NbSb3O7 in P-1; DFT-HSE06; calculated minimum direct band gap: 3.17 eV; calculated band gap with SOC: 3.13 eV; density: 5.40 g/cm^3; decomposition energy (negative if stable): 56 meV per atom
MgPo in P63/mmc; DFT-HSE06; calculated minimum direct band gap: 1.09 eV
ScInS2 in P63/mmc; DFT-HSE06; calculated minimum direct band gap: 2.21 eV; density: 4.11 g/cm^3; decomposition energy (negative if stable): 50 meV per atom
Sb2Te3 in Pnma; DFT-HSE06; calculated minimum direct band gap: 0.95 eV
SnWO4 in Cmmm; r2SCAN+U; calculated minimum direct band gap: 1.72 eV; vs measured: SnWO4 (β, P213): optical gap 2.91 eV (powder, microcubes)
InGa3Sb4 in P-43m; DFT-HSE06; calculated minimum direct band gap: 0.53 eV; calculated band gap with SOC: 0.28 eV; vs measured: Ga0.75In0.25Sb (alloy, F-43m): band gap 0.5 eV (polycrystal, 300 K, electrical and optical)
GeIrS2 in P21/c; r2SCANh; calculated minimum direct band gap: 1.03 eV; calculated band gap with SOC: 0.74 eV; density: 7.59 g/cm^3; decomposition energy (negative if stable): 69 meV per atom
Li2Cd3GeTe3SeS2 in P1; r2SCAN+rVV10; calculated minimum direct band gap: 1.32 eV
Li14Mg4Cd2ZnSi7Te28 in Cm; DFT-HSE06; calculated minimum direct band gap: 2.10 eV
RbKNaAlH2F4 in P42/mmc; DFT-HSE06; calculated minimum direct band gap: 7.28 eV; calculated band gap with SOC: 7.20 eV
YZrONS in P-3m1; DFT-HSE06; calculated minimum direct band gap: 2.86 eV
Cu2S in Cmcm; DFT-HSE06; calculated minimum direct band gap: 1.72 eV; density: 5.13 g/cm^3; decomposition energy (negative if stable): -50 meV per atom; vs measured: Cu2S (chalcocite, P21/c): density 5.7 g/cm³ (given as specific gravity); Cu2S (γ (chalcocite), P21/c): smallest direct gap 1.83 eV (film, 300 K, transmission and reflection)
B4 MgS; DFT-HSE06; calculated minimum direct band gap: 4.53 eV
La3Si6N11 in P4bm; DFT-HSE06; calculated minimum direct band gap: 4.28 eV
CsNpO4 in Pbcm; DFT-r2SCAN; calculated minimum direct band gap: 1.27 eV
CsTmCoS3 in Cmcm; DFT-HSE06 (remark: 4f levels left out); calculated minimum direct band gap: 2.55 eV
Mo3Si4As4Se2S6 in Cm; DFT-HSE06; calculated minimum direct band gap: 1.56 eV
MgCo2O4 in P2/m; DFT-HSE06; calculated minimum direct band gap: 3.32 eV
BeGeN2 in P-4m2; DFT-HSE06; calculated minimum direct band gap: 4.36 eV; calculated band gap with SOC: 4.36 eV; vs measured: BeGeN2 (Pmc21): band gap 4.9 eV (powder, diffuse reflectance)
AcP in Fm-3m; DFT-HSE06; calculated minimum direct band gap: 0.72 eV
TiTaRu4AlSi in R3m; DFT-HSE06; calculated minimum direct band gap: 1.20 eV; density: 10.38 g/cm^3; decomposition energy (negative if stable): 29 meV per atom
Y3Sn2SbTe8 in C2/m; DFT-HSE06; calculated minimum direct band gap: 1.79 eV; calculated band gap with SOC: 1.40 eV
NaY2Mg2AsS4 in C2/m; DFT-r2SCAN; calculated minimum direct band gap: 1.26 eV
La3Au3Bi4 in I-43d; DFT-HSE06; calculated minimum direct band gap: 0.80 eV
2H-MoSe2; DFT-HSE06; calculated minimum direct band gap: 1.90 eV; vs measured: smallest direct gap 1.55 eV (single crystal, 300 K, A exciton transition energy, exciton binding not added, piezoreflectance)
KLaSn2Te2O12 in P312; DFT-HSE06; calculated minimum direct band gap: 4.79 eV
Cs2BeGeTe4 in Cc; DFT-HSE06; calculated minimum direct band gap: 1.05 eV; calculated band gap with SOC: 0.94 eV
MgZnS2 in P3m1; DFT-HSE06; calculated minimum direct band gap: 3.27 eV; density: 3.28 g/cm^3; decomposition energy (negative if stable): 96 meV per atom
CaGa4O7 in C2/c; r2SCANh; calculated minimum direct band gap: 4.26 eV; calculated band gap with SOC: 4.26 eV; density: 4.44 g/cm^3; decomposition energy (negative if stable): -3 meV per atom
Rb2InGaTe4 in I-42m; DFT-HSE06; calculated minimum direct band gap: 2.00 eV
AgHgCdInS4 in Pc; DFT-HSE06; calculated minimum direct band gap: 1.43 eV
CuHg2AlTe4 in I-42m; DFT-HSE06; calculated minimum direct band gap: 0.93 eV